Calculated properties

compound & symmetry & case & theory & result & experiment \\
\hline
cubic HgF₂ & - & - & r2SCAN+D3 & lattice constant a 5.532 Å & a = 5.54 Å (fluorite type) \\
ZnSb2O6 & P42/mnm & - & rVV10 & lattice constant a 4.762 Å; lattice constant c 9.511 Å & a = 4.66, c = 9.24 Å (tetragonal) \\
EuMnO₃ & Pnma & - & vdW-DF2 & volume 12.1 Å³ per atom & volume 11.67 Å³/atom (diffraction) \\
Tl₂CeP₂S₇ & P2₁/c & based on the r²SCAN-rVV10 crystal structure & r2SCAN+rVV10 with independent particles and HSE06's gap, where absorption reaches 1 per μm & theoretical optical gap 3.74 eV & - \\
alpha-Ta2C & P-3m1 & - & r2SCAN+D4 & lattice constant a 3.107 Å; lattice constant c 4.936 Å & a = 3.103, c = 4.938 Å (experimental value quoted from Bowman) \\
monoclinic CrS & - & - & optB86b-vdW & volume 14.8 Å³ per atom & CrS (P63/mmc): volume 14.81 Å³/atom (diffraction) \\
Sr2Bi2O5 & Pnma & - & r2SCAN+rVV10, corrected for spin-orbit coupling & formation energy -2.10 eV per atom & - \\
tetragonal Ni₃P & - & - & DFT (LDA) & elastic constant C33 336 GPa; elastic constant C44 71.1 GPa; elastic constant C66 89.2 GPa & - \\
griceite (LiF) & - & - & optB86b-vdW & longitudinal speed of sound 7.33 km/s; transverse speed of sound 4.50 km/s; Debye temperature 731 K & longitudinal speed of sound 7.2 km/s (298 K), transverse speed of sound 4.305 km/s (NaCl structure, polycrystal, derived from elastic constants and density, VRH average), Debye temperature 732 K (calorimetric, low-temperature limit) \\
SiS2-type BeBr₂ & - & - & PBE+D3 & theoretical band gap 5.34 eV & - \\
Mg₇Si₄O₁₄(OH)₂ & C2 & - & vdW-DF3-opt2 & theoretical least direct gap 4.46 eV & - \\
CsCl-type YMg & - & - & revPBE & volume 28.2 Å³ per atom & volume 27.37 Å³/atom (diffraction) \\
KB₃O₅ & P2₁/c & - & r2SCAN+D4 & formation energy -2.60 eV per atom & K2B6O10 (phase not stated): formation enthalpy -1107.4 kcal/mol, or -2.6679 eV/atom (polycrystal, 298 K, solution calorimetry) \\
KAg₂SbS₄ & I4̄2m & - & r2SCAN+D4 & lattice constant a 6.857 Å; lattice constant c 8.441 Å & a = 6.886, c = 8.438 Å (crystal structure determination) \\
dolomite CaMg(CO₃)₂ & - & - & DFT-PBE & volume 11.0 Å³ per atom & volume 10.67 Å³/atom (297 K, diffraction) \\
Ba₃V₄O₁₃ & C2/c & - & DFT (LDA) & theoretical band gap 3.04 eV & - \\